First-principles data

crystal & space group & system & expt. & method & remark & result \\
\hline
Be2SnPbPAs3 & P1 & - & - & r2SCAN+rVV10 & doubtful: it includes the strain energy of another functional's geometry & energy of mixing from Be2Sn2PAs3 and Be2Pb2PAs3 in the C2 structure 1.296 meV/atom \\
YSi3 & I4/mmm & Ti substituting for Y (17-fold site), 1 in 8 & - & PBEsol & - & substitution energy 1.54 eV \\
Cs2SCl4Br2 & I4/mmm & (100) surface, 11.1 Å film & - & r2SCAN+D3(BJ)+SOC & - & ionization potential 6.64 eV \\
BaZn2GeSi & I4mm & neutral V(Ge) center, 25-atom cell & - & r2SCAN+SOC & - & density of states within about 0.4 eV of the Fermi level 0.232 states/eV per atom \\
Sc4PtNi3 & R-3m & (11-20) surface, 11.2 Å film & - & r2SCAN+rVV10 & - & density of states within about 0.2 eV of the Fermi level 0.649 states/eV per atom \\
AgZn2AlSe4 & I-42m & Br(Se) center, 1 in 16 & - & PBEsol & - & calculated widest gap near the Fermi level 0.983 eV; calculated gap between filled and empty levels 0.000 eV \\
(110)-oriented CaScHf2N4 surface & Imma & 4.6 Å film & - & r2SCAN+D3(BJ)-ATM & - & density of states within about 0.2 eV of the Fermi level 0.361 states/eV per atom \\
MgHg2Hf3Ti3Ag3 & Cmm2 & - & - & HSE06 & - & density of states within about 0.4 eV of the Fermi level 0.357 states/eV per atom; energy of mixing from MgHfTiAg and HgHfTiAg in the P4mm structure -22.51 meV/atom \\
Ac2SiBr2 & - & neutral V(Br) center in a sheet, 35-atom cell & - & PBEsol & doubtful & net spin moment of the cell 0.452 μB; largest spin moment on one atom 0.011 μB \\
brookite TiO2 & Pbca & - & volume 10.72 Å³/atom (diffraction) & PBEsol & - & volume 10.7 Å³ per atom \\
(010)-oriented TiIr2 surface & Cmmm & 11.8 Å film & - & PBEsol & - & density of states within about 0.2 eV of the Fermi level 0.772 states/eV per atom \\
MoWSi3C5 & Cm & - & - & MACE-MPA-0 (machine-learned potential) & - & shear modulus (Hill average) 76.82 GPa; Young's modulus (Hill average) 201.5 GPa; highest zone-centre vibration of the computed cell 652.7 cm⁻¹; energy of mixing from W2Si3C5 and Mo2Si3C5 in the Imm2 structure -0.358 meV/atom; Poisson's ratio (Hill average) 0.311; longitudinal speed of sound in a polycrystal 6.780 km/s \\
HfNbN2 & Pbcm & neutral Hf-on-Nb antisite, 32-atom cell, from the pure elements & - & N12 & doubtful: it includes the strain energy of another functional's geometry & formation energy -1.16 eV \\
Ta2Pt4Ni3 & - & (001) thin film, about 8 Å thick (on the ordered crystal's own axes), with Cu for the outermost Ni & - & HSE06 & - & calculated band gap 0.00 eV \\
NaMgCuF6 & P312 & (11-20) surface, 5.1 Å film & - & HSE06 & doubtful: the run may have ended in a false, metastable or unconverged electronic or spin state & electron affinity 7.04 eV \\
(010)-oriented NiWO4 surface & P2_1/c & 9.3 Å film & - & HSE06 & - & largest spin moment on one atom 1.730 μB \\